Calculated properties

| Crystal | Space group | Case | Theory | Theoretical minimum direct energy gap [eV] | experiment |
|---|---|---|---|---|---|
| PbSnTe$_2$ | R-3m | - | AM05 | 0.267 | - |
| Sr2ZrPbO6 | C2/m | - | HSE06@PBE | 3.645 | - |
| ZrPtS$_2$Se$_2$ | P2/m | - | GW (G₀W₀@PBE) | 1.216 | - |
| corundum-type indium oxide | - | biaxial ε$_∥$ = +3%, (0001) plane | PBE | 0.981 | unstrained In2O3 (cubic bixbyite, Ia-3): band gap = 2.7 eV (single crystal, photoemission) |